Computed values

With r²SCAN, we obtain for NaBeP (#194) an electron effective mass of 0.62 m_e.
With a calculation of effective masses (r2SCAN on HSE06's structure, without spin-orbit coupling), we obtain for LuCu4Se2I3 (P3m1) a mean hole mass of 1.386 mₑ, a density-of-states mass of the electrons of 0.291 mₑ, an electron mass in the lightest direction of 0.201 mₑ, an electron mass in the heaviest direction of 0.975 mₑ, an electrons' distance to the next band at their edge of 1.13 eV and a density-of-states mass of the holes of 2.307 mₑ.
With r²SCAN, we obtain for NaSnBr₃ (#173) an electronic permittivity of 4.34.
With HSE06, we obtain for Li₂Te (#215) a volume of 21.6 Å³/atom. Experiment gives Li2Te (Fm-3m) a volume of 22.93 Å³/atom (diffraction).
Calculations on SrPdH₂ (#123) with r²SCAN yield a magnetic moment of 0.00 μB/atom.
With DD-r2SCANH with spin-orbit coupling, we obtain for PdBrCl (#14) an excess of the least direct gap over the band gap by DD-r2SCANH of 0.05 eV.
With r2SCAN+rVV10, we obtain for Rb₂TeI₂Cl₄ (#2) (remark: without LO-TO splitting) a highest zone-center phonon of 270 cm-1.
With r²SCAN, we obtain for LaCBr (#12) a magnetic moment of 0.00 μB/atom.
With HSE06, we obtain for Ca₃Bi₂Si₃O₁₂ (#230) a calculated band gap of 4.54 eV.
With PBE, we obtain for Li₂MgPt (#216) a density of 6.24 g/cm³, an energy above competing phases of 0 meV/atom, a cohesive energy of 3.09 eV/atom and a states at Fermi level of 0.31 per eV per atom.
With rev-vdW-DF2, we obtain for Pd₂AlI₂ (#166) a formation energy of -0.37 eV/atom.
Calculations on NaTaN₂ (#166) with r2SCAN+rVV10 yield a volume of 11.8 Å³/atom.